[PET-MAD-S 1.6 (machine-learned potential)] cadmium(II) oxide (CdO) in P42/mnm: volume = 16.9 Å³/atom; vs measured: CdO (Fm-3m): volume = 12.94 Å³/atom (diffraction)
[PBE] wurtzite lithium fluoride: shear modulus (Hill average) = 22.01 GPa, Young's modulus (Hill average) = 57.92 GPa, elastic constant C11 = 83.74 GPa, elastic constant C12 = 41.66 GPa, elastic constant C13 = 37.55 GPa; vs measured: LiF (Fm-3m): shear modulus = 48.8 GPa, Young's modulus = 91 GPa
[GLLB-SC] BaCaTi2O6 in P4/mmm, +1.5% biaxial strain in the (110) plane: mean electron effective mass = 0.77 m_e
[PBEsol] Au in Fm-3m: volume = 17.3 Å³/atom; vs measured: volume = 16.96 Å³/atom (diffraction)